Experiment gives Pd (Fm-3m) at ambient pressure a volume of 14.71 Å³/atom (diffraction). When Pd (Fm-3m) (at 7.5 GPa) is calculated with EAM (force field), the mean atomic volume is 14 Å3/atom. We ran PBE on trigonal AlSc2N3 (P-3m1, #164) and found that its formation energy per atom is -1.6 eV/atom. We ran SevenNet-l3i5 (machine-learned potential) on tetragonal Li2BiNbO6 (P4/m, #83) and found that its G_VRH is 62.94 GPa, its E_VRH is 159.8 GPa, its c11 is 174.7 GPa, its c12 is 105.0 GPa, its c13 is 36.68 GPa and its c33 is 344.5 GPa. When rhombohedral Ba2P (R-3m, #166) is calculated with PBE+D3(BJ), the mean density of states in a window of roughly ±0.2 eV centred on EF is 0.619 states/eV per atom and the average vF is 3.062 10⁵ m/s.